DFT results

1. Ca<sub>6</sub>Al<sub>7</sub>O<sub>16</sub>F [I-42d]: r2SCAN volume per atom 14.2 Å3/atom
2. SrCuF<sub>4</sub> [I4/mcm]: r²SCAN+U volume per atom 14.1 Å3/atom [expt.: volume = 14.16 Å³/atom (diffraction)]
3. CoTi<sub>2</sub>S<sub>4</sub> [C2/m]: r2SCAN volume per atom 16.3 Å3/atom
4. Nb<sub>3</sub>N<sub>2</sub> [R-3c]: HSE06 volume per atom 12.2 Å3/atom
5. Mg<sub>5</sub>Au<sub>4</sub>Bi [P4/mmm]: PBEsol volume per atom 19.1 Å3/atom
6. RbThF<sub>5</sub> [P2<sub>1</sub>/c]: r2SCAN volume per atom 16.2 Å3/atom
7. RbAgNb<sub>4</sub>P<sub>2</sub>S<sub>20</sub> [P1]: HSEsol volume per atom 23.6 Å3/atom
8. CaSeO4 [I41/a]: r2SCAN volume per atom 12.4 Å3/atom
9. Mn<sub>14</sub>FeGa [Cmmm]: r2SCAN volume per atom 14.3 Å3/atom
10. Ga<sub>2</sub>Al<sub>4</sub>O<sub>9</sub> [P-3c1]: r2SCAN volume per atom 8.9 Å3/atom
11. BaCu2O2 [I41/amd]: r2SCAN volume per atom 16.5 Å3/atom [expt.: volume = 16.48 Å³/atom (diffraction)]
12. titanyl sulfate (TiO(SO<sub>4</sub>)) [C2/c]: r²SCAN+rVV10 volume per atom 11.8 Å3/atom [expt.: TiO(SO4) (Pnma): volume = 12.95 Å³/atom (298 K, diffraction)]